First-principles data

At the r2SCAN level, Na4Cr2O8·3H2O (space group Fdd2) shows an atomic volume of 11.0 Å^3/atom. At the optB86b-vdW level, ordered In₀.₅Al₀.₅PS₄ (space group P222) shows an atomic volume of 26.6 Å^3/atom. At the optB86b-vdW level, Ti₂PTe₂ (space group R-3m) shows an atomic volume of 21.7 Å^3/atom. At the r2SCAN level, BiAuNa₂ (space group Cmcm) shows an atomic volume of 26.7 Å^3/atom. At the r2SCAN level, Ga₆CaBa₂ (space group P6/mmm) shows an atomic volume of 26.9 Å^3/atom. At the r2SCAN level, Sr₂GeP₄ (space group I-42d) shows an atomic volume of 24.8 Å^3/atom. According to r2SCAN, CrLi₂P₂ (space group P6₃/mmc) has an atomic volume of 14.6 Å^3/atom. At the r2SCAN+rVV10 level, AlGaSe₃ (space group Cc) shows an atomic volume of 24.8 Å^3/atom. At the r2SCAN+rVV10 level, Li2BaZnAs2 (space group P21/c) shows an atomic volume of 21.0 Å^3/atom. At the r2SCAN+rVV10 level, Cs₃Ge₂Br₉ (space group P3m1) shows an atomic volume of 33.4 Å^3/atom. At the r2SCAN+rVV10 level, SnTe (space group P6₃/mmc) shows an atomic volume of 32.1 Å^3/atom. Experimentally, SnTe (Fm-3m) has a volume of 31.45 Å³/atom (diffraction). According to r2SCAN+rVV10, Ir₂RhLuB₂ (space group Cmmm) has an atomic volume of 13.0 Å^3/atom. At the r2SCAN level, InTi4N3 (space group P-6m2) shows an atomic volume of 11.9 Å^3/atom. According to r2SCAN, Zn₄HgNa (space group P-6m2) has an atomic volume of 18.2 Å^3/atom. At the r2SCAN+U level, CrIn₃O₆ (space group P1) shows an atomic volume of 12.3 Å^3/atom. According to HSE06, Ta₃Mg₂RbO₁₀ (space group P4/mmm) has an atomic volume of 14.2 Å^3/atom. According to r2SCAN, K2Hf(BO3)2 (space group P-3m1) has an atomic volume of 13.9 Å^3/atom. At the r2SCAN level, RhThC₂ (space group Amm2) shows an atomic volume of 14.5 Å^3/atom. According to r2SCAN+rVV10, PtK₂ (space group Fm-3m) has an atomic volume of 34.8 Å^3/atom. At the r2SCAN level, Ba2PbMoO6 (space group R3) shows an atomic volume of 16.1 Å^3/atom. According to r2SCAN+rVV10, ordered Sn₀.₂Ge₀.₈Te (space group R3m) has an atomic volume of 28.1 Å^3/atom. At the r2SCAN+U level, Li9Cr2F15 (space group C2/m) shows an atomic volume of 9.4 Å^3/atom. According to r2SCAN+rVV10, Cs₃SbOSe₃ (space group Cmc2₁) has an atomic volume of 35.7 Å^3/atom. According to r2SCAN+rVV10, Cs₂S₂O₈ (space group C2/m) has an atomic volume of 20.4 Å^3/atom. As measured, Cs2S2O8 (P21/c) has a volume of 18.15 Å³/atom (diffraction).